First-principles data

Within r²SCAN, orthorhombic AuRbO₂ (space group Cmcm) is found to have an atomic volume of 22 Å³ per atom. Measurements on it find a volume of 20.89 Å³/atom (diffraction).